First-principles data

When Sm5Bi3 (P63/mcm) is calculated with r2SCAN (remark: 4f moments left out), the net spin moment is 0.06 μ_B/atom. We ran PBEsol on tetragonal LiEuOTe (P4/nmm) and found that its ΔE(f → empty bands) in the Hubbard-I limit is 8.2 eV. When FeF2 (I-42d) is calculated with r²SCAN+U, the heat of formation is -2.28 eV atom⁻¹. As measured, FeF2 (P42/mnm) has a formation enthalpy of -706 kJ/mol (298 K). We ran GW (G0W0 from HSE06) on Cs3V2O5F4 (P1) (start: HSE06) and found that its theoretical band gap is 6.02 eV. When Na2O2 (P-62m) is calculated with HSE06, the V/N is 12.3 Å³/atom. As measured, it has a volume of 12.48 Å³/atom (diffraction). We ran PBEsol+DMFT at 600 K, paramagnetic on orthorhombic Na2MnCl4 (Pbam) (double counting: following, kelvin: 600) and found that its DMFT band gap in the paramagnetic phase is 5.0 eV, its maximum persistent local magnetic moment along one axis in the paramagnetic state (DMFT) is 4.9 μB and its maximum DMFT instantaneous local moment √⟨m_z²⟩ is 4.89 μB. When orthorhombic KTaN2 (P212121) is calculated with r²SCAN+rVV10, the shear modulus G is 33 GPa and the Young's modulus of elasticity is 83 GPa. We ran HSE06 on nitratine (NaNO3) and found that its theoretical band gap is 5.16 eV. We ran r2SCAN on tetragonal LaMgSb (I4/mmm) and found that its V/N is 28.2 Å³/atom. We ran r²SCAN+rVV10 on TiCCl4F4 (P-1) and found that its density ρ is 2.48 g cm⁻³ and its E_coh per atom is 4.08 eV atom⁻¹. When tetragonal BaS·2H2O (P4mm) is calculated with r²SCAN+rVV10, the density ρ is 3.44 g cm⁻³, the E_hull (compound itself excluded from the hull) is -20 meV per atom and the E_coh per atom is 3.98 eV atom⁻¹. We ran r2SCAN on orthorhombic SbAsO3 (Pna21) and found that its net spin moment is 0.00 μ_B/atom. We ran LDA on hexagonal KAgS (P63/mmc) (compare: structure) and found that its LDA equilibrium volume is 22.83 Å³/atom and its E_f (LDA) is -0.706 eV atom⁻¹. When monoclinic BaNi3FeO8 (C2/m) is calculated with r²SCAN+U, the density ρ is 4.59 g cm⁻³ and the E_hull (compound itself excluded from the hull) is 55 meV per atom. We ran r2SCAN on InSb (Pmma) and found that its density ρ is 7.02 g cm⁻³, its E_hull (compound itself excluded from the hull) is 264 meV per atom, its E_coh per atom is 2.46 eV atom⁻¹ and its N(E_F) is 0.42 per eV per atom. Experiment gives InSb (zincblende, F-43m) a density of 5780 kg/m³ (298 K) and a cohesive energy of 2.78 eV per atom. We ran r2SCAN on rhombohedral CeLu2Sc2Al5 (R-3m) and found that its V/N is 21.3 Å³/atom.